First-principles data

## GeAsSe (space group Pnna)
HSE06@PBE results
calculated band gap: 2.4 eV

## Na2In3Sn3 (space group Pmmm)
DFT (PBE) results
density: 5.830 g/cm³
mean distance to the nearest neighbour: 3.316 Å
lattice constant a: 4.663 Å
lattice constant b: 4.716 Å
lattice constant c: 9.670 Å
mean distance from Sn to its 12 nearest neighbours: 3.350 Å

## ordered Cd0.5Zn0.5S0.5Se0.5 (space group P3m1), P dopant on a Se site (P_Se) (next to 3 Cd and 1 Zn), 1 in every 8 substituted
DFT (PBE) results
remark: doubtful: the moment doesn't fit the electron count, so bands are partly filled on this k-mesh
net spin moment of the cell: 0.557 μB
largest spin moment on one atom: 0.124 μB

## TiGeSi (space group C2/c)
PET-MAD-S 1.6 (machine-learned potential) results
formation energy: -0.4 eV/atom

## Cu5CoS8 (space group R-3m)
SevenNet-0 (machine-learned potential) results
transverse speed of sound in a polycrystal: 2.125 km/s
elastic Debye temperature: 282.2 K

## ordered Ga0.2Al0.8P0.2As0.8 (space group R3m)
DFT (PBE) results
lattice constant a: 4.021 Å
lattice constant c: 49.23 Å

## GeSiN2O (space group Cm), Bi dopant on a Ge site (Bi_Ge), with 25% bismuth
DFT (PBE) results
net spin moment of the cell: 0.999 μB
largest spin moment on one atom: 0.250 μB

## B2 PdMn(110) surface (space group Pm-3m), 4.3 Å thick film
DFT (PBEsol) results
remark: not the ground state
surface energy: 1.6 J/m2

## MoW2NbSi8 (space group P2/m)
DFT (LDA) results
density of states within about 0.4 eV of the Fermi level: 0.213 states/eV per atom

## rutile-type PdF2
DFT (PBEsol) results
formation energy: -1.0 eV/atom
experiment: formation enthalpy -495 kJ/mol (at 298 K, by solution calorimetry)

## NiFe2(10-10) surface (space group P-3m1), 10.5 Å thick film
EAM (force field) results
surface energy: 1.8 J/m2

## Mo2WNb(010) surface (space group Cmmm), 4.5 Å thick film
DFT (PBE) results
remark: doubtful: it includes the strain energy of another functional's geometry
surface energy: 2.8 J/m2